{"formula": "GaAl3In2N6", "sg": "Cm", "xc": "DFT-PBEsol", "remark": "doubtful: it includes the strain energy of another functional's geometry", "E_f [eV/atom]": -0.75}
{"formula": "NbTa5CN2", "sg": "P1", "xc": "MACE-MPA-0 (machine-learned potential)", "E_f [eV/atom]": -0.78}
{"formula": "GeCSi10", "sg": "Cm", "xc": "DFT-PBE", "E_f [eV/atom]": 0.10}
{"formula": "GaAl3In4P8", "sg": "P3m1", "xc": "DFT-PBEsol", "E_f [eV/atom]": -0.34}
{"formula": "NiPdSi", "sg": "P-62m", "xc": "DFT-r2SCAN", "E_f [eV/atom]": -0.61}
{"formula": "W2MoTeS3Se2", "case": "sheet", "xc": "PET-MAD-S 1.6+D3(BJ) (machine-learned potential)", "E_f [eV/atom]": -0.67}
{"formula": "AlInTe3", "sg": "Cm", "case": "2D slab, 1L", "xc": "PBE+D3(BJ)", "E_f [eV/atom]": -0.20}
{"formula": "tetragonal tungsten silicide", "sg": "I4/mmm", "xc": "SCAN", "remark": "doubtful: it includes the strain energy of another functional's geometry", "E_f [eV/atom]": -0.26, "experiment": "formation enthalpy = -22 kcal/mol (C11 tetragonal)"}
{"formula": "Tl2ClBr", "sg": "R-3m", "xc": "DFT-PBEsol", "E_f [eV/atom]": -0.92}
{"formula": "BiSnSbTe4", "sg": "R3m", "case": "2D slab, 1L", "xc": "DFT-PBE", "remark": "doubtful: it includes the strain energy of another functional's geometry", "E_f [eV/atom]": -0.21}
{"formula": "PdNiGe2", "sg": "Pmn21", "xc": "DFT-PBE", "E_f [eV/atom]": -0.32}
{"formula": "Ge2SeS3", "sg": "P1", "xc": "MACE-MPA-0 (machine-learned potential)", "remark": "doubtful: it relaxed to a cell whose proportions differ from the given one's by over 8%", "E_f [eV/atom]": -0.32}
{"formula": "NiCoSi2", "sg": "P21", "xc": "revPBE", "remark": "doubtful: it includes the strain energy of another functional's geometry", "E_f [eV/atom]": -0.45}
{"formula": "Sb4SeS5", "case": "sheet", "xc": "PBE+D3", "E_f [eV/atom]": -0.21}
{"formula": "Zn10S6TeSe3", "sg": "P1", "xc": "DFT-PBE", "remark": "doubtful: it includes the strain energy of another functional's geometry", "E_f [eV/atom]": -0.71}
{"formula": "AlGa2Li3S6", "sg": "C2/m", "xc": "WC", "E_f [eV/atom]": -1.13}
{"formula": "niobium digermanide", "sg": "P6222", "xc": "MACE-MPA-0 (machine-learned potential)", "E_f [eV/atom]": -0.37, "experiment": "formation enthalpy = -87.1 kJ/mol (hexagonal, 298 K, derived from disproportionation temperature and thermodynamic data)"}
{"formula": "CuPt-ordered GaAlAs2", "sg": "R3m", "xc": "DFT-r2SCAN", "remark": "doubtful: it includes the strain energy of another functional's geometry", "E_f [eV/atom]": -0.54}
{"formula": "molybdenum mononitride", "sg": "P63/mmc", "xc": "vdW-DF-cx", "remark": "doubtful: it includes the strain energy of another functional's geometry", "E_f [eV/atom]": -0.83, "experiment": "MoN (phase not stated): formation enthalpy = -70 kJ/mol"}
{"formula": "VMoN2", "sg": "P-3m1", "xc": "PET-OMAD-S (machine-learned potential)", "E_f [eV/atom]": -0.97}
{"formula": "SrCaMg4", "sg": "P63mc", "xc": "MACE-MPA-0 (machine-learned potential)", "E_f [eV/atom]": -0.11}
{"formula": "Mg3As2P4", "sg": "P-43m", "xc": "DFT-r2SCAN", "E_f [eV/atom]": -0.16}
{"formula": "CuSe", "sg": "F-43m", "xc": "PBE+D3", "remark": "doubtful: it includes the strain energy of another functional's geometry", "E_f [eV/atom]": -0.10, "experiment": "CuSe (P63/mmc): formation enthalpy = -39.6 kJ/mol (at 298 K, by calorimetry)"}
{"formula": "PtHfGe2", "sg": "Pmn21", "xc": "DFT (LDA)", "remark": "doubtful: it includes the strain energy of another functional's geometry", "E_f [eV/atom]": -0.53}
{"formula": "AgLi", "sg": "I41/amd", "xc": "DFT-PBE", "E_f [eV/atom]": -0.23}
{"formula": "HfZrTiSiO8", "sg": "I-4m2", "xc": "MACE-MPA-0+D3(BJ) (machine-learned potential)", "E_f [eV/atom]": -3.37}
{"formula": "ScInO3", "sg": "R3c", "xc": "MACE-MPA-0 (machine-learned potential)", "E_f [eV/atom]": -2.68}
{"formula": "IrCoPt6Si8", "sg": "Cm", "xc": "MS2", "remark": "doubtful: it includes the strain energy of another functional's geometry", "E_f [eV/atom]": -0.56}
{"formula": "W2S3Se", "sg": "Cm", "xc": "DFT-r2SCAN", "remark": "doubtful: it includes the strain energy of another functional's geometry", "E_f [eV/atom]": -0.84}
{"formula": "SbAsTa2O8", "sg": "Pnn2", "xc": "DFT-PBE", "E_f [eV/atom]": -2.17}
{"formula": "Li2SnGeN2O2", "sg": "Pc", "xc": "MACE-MPA-0 (machine-learned potential)", "E_f [eV/atom]": -1.12}
{"formula": "FeB-type PtY", "xc": "DFT-PBEsol", "E_f [eV/atom]": -1.22, "experiment": "formation enthalpy = -208 kJ/mol (powder, direct synthesis calorimetry at 1473 K)"}